At the r2SCAN+D4 level, CsRb5Au2Br4 (C2/m) (-1.5% biaxial strain in the (001) plane) shows a calculated electronic band gap of 3.53 eV.

According to TM, Mg$_{2}$GaSi (#38) (uniaxially strained by -0.75% along [100]) has a density of states within about 0.2 eV of the Fermi energy of 0.217 states/eV per atom, an average Fermi velocity of 8.366 10⁵ m/s, a total energy per atom referenced to zero strain of 0.417 meV atom⁻¹ and an applied uniaxial stress (σ > 0 for tension) of -0.934 GPa.

At the DFT-HSE06 level, Sc$_{2}$Pd$_{3}$Sn$_{2}$ (#160) shows an E$_{f}$ of -1.03 eV/atom.

According to LAK, HfNb$_{2}$Mo (#123) (shear strain of +3% between the [001] and [100] directions) has a density of states within about 0.2 eV of the Fermi energy of 1.118 states/eV per atom and an average Fermi velocity of 4.339 10⁵ m/s.

At the DFT-PBEsol level, Ca$_{2}$AsI (#166) shows a K$_{0}$ of 34 GPa.

According to DFT-r2SCAN, SrMgO$_{4}$ (#5) has a lowest ω$_{opt}$(Γ) (< 0 if imaginary) of 150.1 cm⁻¹, an average ε$_{∞}$ of 3.128 and a static refractive index n(0) averaged over directions of 1.769.

At the TPSS level, zircon-type LaVO$_{4}$ (under an applied pressure of 4.5 GPa) shows a V/N of 14.9 Å3/atom. When LaVO4 (P21/c) at ambient pressure is measured, the volume is 13.91 Å³/atom (diffraction).

According to DFT-PBEsol, CdHg2Zn2Te5 (R3m) has a V/N of 31.7 Å3/atom.

At the r2SCAN+rVV10 level, HgZn$_{3}$S$_{3}$Te (#156) shows an E$_{f}$ of -0.64 eV/atom.

At the LAK level, InAl$_{3}$N$_{3}$Sb (#156) shows a calculated electronic band gap of 0.00 eV.

According to HSE06+BSE, hexagonal La$_{2}$O$_{3}$ (uniaxially strained by +2% along [1-100]) (remark: doubtful) has a ground-state direct-exciton binding energy of 0.492 eV and a refractive index at λ = 589 nm from the Bethe–Salpeter equation of 2.209. Measurements on unstrained La2O3 (P-3m1) find a refractive index of 2.03 (at 589 nm).

At the DFT (LDA) level, CdGeN$_{2}$ (#122) shows an E$_{f}$ of -0.42 eV/atom.

At the DFT-PBEsol level, In$_{4}$P$_{3}$Sb (#215) shows a Voigt–Reuss–Hill shear modulus of 27.10 GPa, an aggregate Young's modulus Y (VRH) of 70.40 GPa, an elastic constant C$_{11}$ of 82.61 GPa, an elastic constant C$_{12}$ of 46.18 GPa, an elastic constant C$_{44}$ of 35.37 GPa and a Hill-averaged Poisson ratio of 0.299.

According to DFT-r2SCAN, La$_{2}$Se$_{3}$S (#44) has a V/N of 29.2 Å3/atom.

At the DFT-PBEsol level, NbRuC (#156) shows a K$_{0}$ of 243 GPa.

According to r2SCAN+rVV10, Tl$_{2}$HSeBr (#11) (biaxially strained by +1.2% in the (001) plane) has a calculated E$_{g}$ (direct) of 1.877 eV.